TiV2N in P4/nmm / DFT-HSE06 / volume: 11.4 Å^3/atom
wurtzite-derived BeSiN2, -1.5% biaxial strain parallel to (001) / DFT-HSE06 / volume: 8.1 Å^3/atom; vs expt.: unstrained BeSiN2 (Pna21): volume 8.36 Å³/atom (diffraction)
RuCu5Al in R3m / PET-OMAD-S (machine-learned potential) / volume: 12.2 Å^3/atom
4H-SiC in P6_3mc / MACE-MPA-0 (machine-learned potential) / volume: 10.6 Å^3/atom; vs expt.: SiC (R3m): volume 10.36 Å³/atom (diffraction)
TaCo2Al5 in I4/mmm, at 6 GPa / PET-OMAD-S (machine-learned potential) / volume: 12.9 Å^3/atom
Ti9O17 in P-1, +1% biaxial strain parallel to (010) / DFT-PBEsol / volume: 10.5 Å^3/atom; vs expt.: unstrained Ti9O17 (P-1): volume 10.45 Å³/atom (diffraction)
MoCr4Al in F-43m / MS1 / volume: 12.5 Å^3/atom
In3Al2As2Sb3 in R3m / DFT-PBEsol / volume: 29.9 Å^3/atom